CaFeOSe (Pnma): calculated and measured properties

Band gap
- calculated, r²SCANh: 2.63 eV
- calculated, r2SCAN: 1.35 eV
- calculated, HSE06: 3.05 eV
- lab: 1.83 eV (optical gap, taking the gap as indirect, at room temperature, by optical absorption, on a single crystal)